Calculations on Rb5Li8Mg6H8F17 (Amm2) with r2SCAN+rVV10 yield a B0 of 61 GPa.

With r²SCAN, we obtain for HfO2 (Pmn21) a B0 of 249 GPa. Experimentally, HfO2 (PbCl2 type, Pnma) has a bulk modulus of 340 GPa.

With r²SCAN, we obtain for Ga3Ni8Ti (Pmma, no. 51) a B0 of 196 GPa.

Calculations on O9PdV4 (P4/n, no. 85) with r2SCAN+U yield a B0 of 148 GPa.

With r2SCAN+U, we obtain for KFePtO4 (P2/m) a B0 of 80 GPa.

Calculations on Nb2MoAl (P42/mmc) with r²SCAN yield a B0 of 188 GPa.

With r²SCAN, we obtain for Al4BaSnTe8 (C2, no. 5) a B0 of 17 GPa.

Calculations on Li3Ca4NbSi4 (P-43m) with r²SCAN yield a B0 of 46 GPa.

With r²SCAN, we obtain for B2InMg2 (P-6m2, no. 187) a B0 of 91 GPa.

With LDA, we obtain for θ-CuAl2 (I4/mcm) a B0 of 116 GPa. Measurements on it find a bulk modulus of 117 GPa (powder, equation of state fit).

Calculations on CoTe8Zn7 (Pmm2, no. 25) with r2SCAN+rVV10 yield a B0 of 52 GPa.

With r2SCAN+U, we obtain for BaCu2O4 (Cmmm, no. 65) a B0 of 69 GPa.

With r²SCAN, we obtain for HfO8Pt2Zn2 (Pnnm, no. 58) a B0 of 194 GPa.

Calculations on W5B2C4 (P63/mmc) with r²SCAN yield a B0 of 383 GPa.

Calculations on Be2F7Ga (R-3, no. 148) with r²SCAN yield a B0 of 30 GPa.

With r2SCAN+rVV10, we obtain for Ba2SSn4Te5 (P-3m1, no. 164) a B0 of 43 GPa.